First-principles data

Nb₅Mo₄Al (space group P4/mmm, no. 123)
functional: OFR2
remark: doubtful: it includes the strain energy of another functional's geometry
formation energy per atom: -0.15 eV/atom

Hf₁₂CoPt₃ (space group Fm3̄, no. 202)
functional: MACE-MPA-0 (machine-learned potential)
formation energy per atom: -0.37 eV/atom

indium(II) telluride-I
functional: HSE
remark: doubtful
calculated largest spacing between adjacent energy levels near the Fermi level: 0.293 eV
calculated energy gap between occupied and unoccupied states: 0.293 eV
measured: band gap = 0.22 eV (polycrystal, optical absorption)

Ga₃Al₃P₂As₄ (space group Pm, no. 6)
functional: PET-OMat-S+D3(BJ) (machine-learned potential)
K_0: 74 GPa